First-principles data

[MACE-MPA-0 (machine-learned potential)] Hf5Te4 (space group I4/m), Te-site Cl, substituted fraction x = 1/12: energy of substitution = 0.54 eV
[DFT-PBEsol] Pt2Si3 (space group P63/mmc), (10-10) surface, 6.8 Å film: density of states within about 0.2 eV of the Fermi energy = 0.587 states/eV per atom
[HSEsol] CdS (space group R3m), (11-20) surface, 8.2 Å film: computed VBM–CBM gap = 2.65 eV; vs lab value: bulk CdS (P63mc): band gap = 2.4 eV (295 K)
[PBEsol+U] LiMgFeO3 (space group C2), neutral Mg monovacancy, 36-atom simulation cell: total spin moment per cell = 2 μ_B, maximum local spin moment = 4.303 μ_B
[hybrid DFT (HSE06)] AuCu3In (space group C2/c), In-site Ag, substituted fraction x = 1/6 (remark: doubtful: it includes the strain energy of another functional's geometry): energy of substitution = 0.51 eV
[DFT (r2SCAN)] Nb5Ir4Pd (space group P4/mmm): density of states within about 0.2 eV of the Fermi energy = 0.777 states/eV per atom
[AM05] Y3ScIn4 (110) (space group P4/mmm), 10.3-Å-thick slab: density of states within about 0.2 eV of the Fermi energy = 0.902 states/eV per atom
[hybrid DFT (HSE06)] cubic BAs, B-site In, substituted fraction x = 1/27: computed maximum bandgap in the neighbourhood of the Fermi energy = 1.663 eV, computed highest occupied to lowest unoccupied eigenvalue gap = 1.663 eV; vs lab value: undoped BAs (cubic (zinc blende), F-43m): band gap = 1.82 eV (single crystal, 300 K, UV-visible absorption)
[DFT (r2SCAN)] Sr3IrO6 (space group P21/c), Y substituting for Sr (8-fold site), 1 in 12 (remark: not the ground state): total spin moment per cell = 11 μ_B, maximum local spin moment = 1.315 μ_B
[HSEsol] Hf2Co2In, (100) surface slab, thickness ≈ 7 Å, indices referred to the ordered cell, Ni substituted for the outermost Co: computed VBM–CBM gap = 0.00 eV
[hybrid DFT (HSE06)] Ga3B2P3Sb2 (11-20) (space group R3m), 7.5-Å-thick slab (remark: doubtful: it includes the strain energy of another functional's geometry): surface energy = 0.42 J m⁻²
[hybrid DFT (HSE06)] La2PtSi2 (010) (space group C2/m), 6.4-Å-thick slab (remark: doubtful: it includes the strain energy of another functional's geometry): surface energy = 1.39 J m⁻²